First-principles data

crystal, space group, method, result, measured
Rb2ReBr2Cl4, I4/mmm, r2SCAN+rVV10, mean electron mass 2.60 m_e, -
Ti2FeNiPd2Al2, P-4m2, DFT-r2SCAN, nearest neighbours (Fe–Al) 2.62 Å; nearest neighbours (Ni–Al) 2.62 Å; nearest neighbours (Pd–Al) 2.62 Å; nearest neighbours (Ti–Fe) 2.62 Å; nearest neighbours (Ti–Pd) 2.62 Å, -
RbKGeSe2S, C2/m, r2SCAN+rVV10, electron mass (along b) 0.62 m_e; electron mass (at 16° from the normal to the ab plane) 0.72 m_e; electron mass (at 16° from a) 2.2 m_e, -
alpha-CrPO4-type SrCo2Fe(PO4)3, -, r2SCAN+U shifted to the HSE06 gap, refractive index at long wavelengths 1.77; electronic permittivity 3.14; refractive index at 589 nm 1.82; birefringence at long wavelengths 0.023; birefringence at 589 nm 0.048; onset of direct absorption at 1 per μm 3.03 eV, -
RaGdSi4N7, P63mc, DFT-r2SCAN, nearest neighbours (Si–N) 1.71 Å; nearest neighbours (Gd–N) 2.36 Å; nearest neighbours (Ra–N) 3.02 Å, -
V6IrPd, Pm-3, DFT-r2SCAN, "electrons per atom (filled shells, V 3d) 3.9; band centre from the Fermi level (filled shells, V 3d) -1.88 eV; electrons per atom (filled shells, Ir 5d) 7.8; band centre from the Fermi level (filled shells, Ir 5d) -4.09 eV; electrons per atom (filled shells, Pd 4d) 9.0; band centre from the Fermi level (filled shells, Pd 4d) -4.67 eV", -
Zr2O3, Pnma, DFT-r2SCAN, mean electron mass 0.50 m_e, -
Mg4ZnGa, R-3m, DFT-r2SCAN, permittivity at 633 nm (ε1) -0.23; permittivity at 633 nm (ε2) 4.2, -
TiNb5C4, C2/m, DFT-r2SCAN, bulk modulus 235 GPa, -
SnSe, P21/m, r2SCAN+rVV10, volume 27 Å³/atom, SnSe (Fm-3m): volume 27.27 Å³/atom (diffraction)
Pd6Ga2P, P-62m, DFT-r2SCAN, shear modulus 47.4 GPa; Young's modulus 130 GPa; Poisson ratio 0.37; density 10.3 g/cm³; hydrostatic bulk modulus 172 GPa; universal anisotropy index 1.6, -
Cu5AuZnGa2, Cmc21, DFT-r2SCAN, states at Fermi level with spin-orbit coupling 0.28 per eV per atom, -